SmCoGa (Pnma): calculated and measured properties

### Volume
| source | value | notes |
|---|---|---|
| measured | 18.65 Å³/atom | diffraction |
| GGA-PBE | 21.39 Å³/atom | calculated |